DFT results

HSE06@PBE gives the (010) facet of Ga2AlAs3 (gallium aluminum arsenide) [#44] (18.1 Å thick film) a computed direct band gap of 1.876 eV.

DFT-PBE gives the (0001) facet of low quartz (silica) (9.1 Å thick film) a computed direct band gap of 3.838 eV. Experiment gives bulk SiO2 (P42/mnm) an optical gap of 8.75 eV (single crystal, 290 K, optical absorption threshold).

DFT (r2SCAN) gives Sc3In2N5 (scandium indium nitride) [#12] a computed direct band gap of 1.900 eV.

HSE06@PBE predicts that HfZrO4 [Pmmn] has a computed direct band gap of 6.273 eV.

PBE0@PBE gives the (0001) facet of β-silicon nitride (5.8 Å thick film) a computed direct band gap of 4.468 eV. In experiments on bulk Si3N4 (cubic spinel, Fd-3m), the band gap is 4.8 eV (powder, soft X-ray absorption and emission spectroscopy).

hybrid DFT (HSE06) gives the (010) facet of MgZn2O3 (magnesium zinc oxide) [#44] (4.9 Å thick film) a computed direct band gap of 3.788 eV. As measured, MgZn2O3 (alloy, P63mc) has a band gap of 3.99 eV (film, optical transmission).

HSE06@PBE predicts that a sheet of BiSbSeTe2 [C2/m] (1 layer) has a computed direct band gap of 1.463 eV.

hybrid DFT (HSE06) gives α-bismuth selenide a computed direct band gap of 0.588 eV. In the lab, it shows a band gap of 0.2 eV (trigonal layered, optical measurement).

DFT (LDA) gives the (110) facet of YScInN3 (yttrium scandium indium nitride) [#107] (9.4 Å thick film) a computed direct band gap of 0.833 eV.

HSE06@PBE gives the (100) facet of YAl3N4 (yttrium aluminum nitride) [#12] (19.8 Å thick film) a computed direct band gap of 2.212 eV.

DFT-PBEsol predicts that the (010) facet of B2NAs [#12] (6.6 Å thick film) has a computed direct band gap of 0.423 eV.

DFT-PBEsol gives the (010) facet of CdZnSe2 (cadmium zinc selenide) [#26] (14.4 Å thick film) a computed direct band gap of 1.252 eV. Experimentally, bulk CdZnSe2 (alloy, F-43m) has a band gap of 2.1 eV (experimental value quoted from Adachi's 2009 compilation).

HSEsol gives a sheet of Sn2S3Se [Pm] (1 layer) a computed direct band gap of 1.836 eV.

HSE06@PBE predicts that the (11-20) facet of ilmenite-type magnesium metagermanate (7.4 Å thick film) has a computed direct band gap of 4.562 eV. In the lab, bulk MgGeO3 (Pbca) shows an optical gap of 5.68 eV (polycrystal, 295 K, diffuse reflectance).

rSCAN gives the (110) facet of zincblende cadmium oxide (5.4 Å thick film) a computed direct band gap of 1.013 eV. As measured, bulk CdO (rocksalt, Fm-3m) has a smallest direct gap of 2.3 eV (optical band gap).

HSE06@PBE gives the (110) surface of zinc-blende SnC [F-43m] (7.2 Å film, hydrogen-capped) a computed direct band gap of 2.889 eV.

DFT (LDA) predicts that In2Si2O7 [C2/m] has a computed direct band gap of 3.034 eV.

DFT (LDA) predicts that a 2D sheet of HfSSe [#156] (2-layer slab) has a computed direct band gap of 1.377 eV.

hybrid DFT (HSE06) gives beta-tin nitride a computed direct band gap of 1.428 eV. As measured, Sn3N4 (γ, spinel, Fd-3m) has a band gap of 1.6 eV (direct, approximate).

DFT (LDA) predicts that SnSi2O6 [#15] has a computed direct band gap of 2.745 eV.

HSE06@PBE predicts that the (100) facet of Mg2Cd2HgTeSe4 [#5] (14.5 Å thick film) (remark: doubtful: the cells may differ in a second way, such as a distortion that only some of them made, so their differences needn't come from the stated change) has a computed direct band gap of 1.880 eV.

hybrid DFT (HSE06) gives Sc2O3 (scandium oxide) [#167] a computed direct band gap of 6.227 eV. As measured, Sc2O3 (Ia-3) has a band gap of 6.0 eV (approximate).

HSE06@PBE gives InGaSSe [#160] a computed direct band gap of 1.117 eV.

rSCAN gives a 2D sheet of rhombohedral boron nitride (1-layer slab) a computed direct band gap of 5.308 eV. Experiment gives BN (hexagonal layered, P63/mmc) a smallest direct gap of 6.36 eV (film, 300 K, photocurrent excitation spectroscopy).